compound  symmetry  system  method  remark  result  measured
rhombohedral barium yttrium oxide (Ba₃Y₄O₉)  R32, no. 155  -  r2SCAN  -  calculated minimum direct energy gap 3.88 eV  Ba3Y4O9 (R3): band gap 5.59 eV (powder, diffuse reflectance)
monoclinic ordered GeSe₀.₅S₀.₅  P2₁/m, no. 11  -  optB86b-vdW  -  density 4.77 g cm⁻³; decomposition energy (negative if stable) 24 meV atom⁻¹  -
triclinic PbSnC₄N₂H₁₆I₆  P1, no. 1  -  HSE06 with spin-orbit coupling  -  HSE06+SOC band gap 1.08 eV; HSE06 spin-splitting energy ΔE at the VBM 29 meV; linear spin-splitting coefficient at the valence band maximum (HSE06) 0.79 eV Å; Rashba-like share of the spin pattern at the top of the valence band (HSE06 hybrid functional) 80 %; uniaxial share of the spin texture around the valence band maximum, calculated with HSE06 75 %; overall weight of one spin axis in the VB-edge spin texture with the HSE06 hybrid functional 75 %  -
cubic K₃HTe  Pm3̄m, no. 221  -  r2SCAN  -  G 13 GPa; E-modulus 31 GPa  -
hexagonal ordered Ga₀.₅Al₀.₅Te₀.₅Se₀.₅  P6₃mc, no. 186  carriers: holes  PBEsol, with the gap widened to HSE06's  -  high-frequency dielectric constant with the band gap corrected to the HSE06 value 7.3; ε_static (Eg widened to the HSE06 value) 9.0  -
monoclinic zinc gallium nitride (Zn₃Ga₃N₅)  P2/m, no. 10  -  the Wannier-Mott model (on r²SCAN's masses and permittivity)  -  exciton binding energy Eb (Wannier–Mott model) 0.019 eV; exciton Bohr radius (Wannier-Mott model) 54.2 angstrom  -
triclinic copper nickel fluoride (CuNi₈F₂₄)  P1, no. 1  -  r2SCAN  -  ΔHf -1.96 eV/atom  -
tetragonal calcium silver silicide (CaAg₂Si₂)  I4/mmm, no. 139  -  r2SCAN  -  ΔHf -0.30 eV/atom  -
monoclinic sodium silver gold oxide (Na₂AgAuO₄)  P2/m, no. 10  temperature: 300  Boltzmann equation in PET-MAD, on a structure that the potential relaxed and DFT didn't  -  average phonon thermal conductivity at 300 K from Boltzmann transport with an ML potential 13.50 W/mK; κL along the highest-κL direction (BTE, MLIP, 300 K) 32.56 W/mK; lattice thermal conductivity along the least conductive direction at 300 K (BTE, machine-learned potential) 2.85 W/mK; ratio of maximum to minimum directional lattice thermal conductivity at 300 K from the Boltzmann transport equation with a machine learning interatomic potential 11.41; isotopically pure mean κL at 300 K (MLIP, BTE) 13.56 W/mK; mean relative phonon linewidth at 300 K (BTE, machine-learning potential) 2.57 %  -
orthorhombic magnesium aluminum titanium oxide (MgAl₂Ti₃O₁₀)  Amm2, no. 38  -  HSE06  without LO-TO splitting  highest Γ-point phonon frequency 845 1/cm  -
monoclinic Na₄Ba₃Ge₂N₆  C2/m, no. 12  -  Meep, on r²SCAN with the gap of HSE06  -  wire-grid polarizer extinction ratio at 193 nm 43.7 dB; wire-grid transmission for the passed polarisation at 193 nm 28 %  -
triclinic sodium molybdenum oxide (NaMoO₂)  P1̄, no. 2  temperature: 300  r2SCAN  -  maximum directional lattice thermal conductivity at 300 K from the Boltzmann transport equation with r2SCAN 14.18 W/mK; isotope-pure κph at T = 300 K, averaged over directions (BTE, r2SCAN) 11.04 W/mK; Γ_4ph/Γ_total of heat-carrying phonons at 300 K (r2SCAN, BTE) 10.1 %; phonon mean free path at which the normalized cumulative κL reaches 0.5 (BTE with r2SCAN, T = 300 K) 38.2 nm; a-axis lattice thermal conductivity at 300 K (r2SCAN, phonon BTE) 14.16 W/mK; b-axis κl at T = 300 K obtained by solving the BTE with the r²SCAN functional 12.84 W/mK  -
tetragonal LiMg₂NTe  P4/mmm, no. 123  -  r2SCAN  -  bulk modulus K 73 GPa  -
rhombohedral NaSr₂C₆S₂  R3m, no. 160  -  r2SCAN  -  magnetic moment per atom 0.00 μ_B/atom  -
hexagonal nickel germanide (Ni₃Ge)  P6₃/mmc, no. 194  -  r2SCAN  -  G 73.1 GPa; E-modulus 197 GPa  -
monoclinic ordered CdGa₀.₅Al₀.₅SbTe  Pm, no. 6  -  HSE06  -  calculated band-gap energy 1.40 eV  -